How well do first-principles methods describe Na3SbS4 (I-43m)?

Lattice constant a. Calculations give 7.101 Å with DFT (PBEsol), 7.2 Å with HSE06 hybrid DFT, 7.254 Å with DFT (PBE) and 7.165 Å with r2SCAN meta-GGA. Experiment gives 7.191 Å (powder XRD).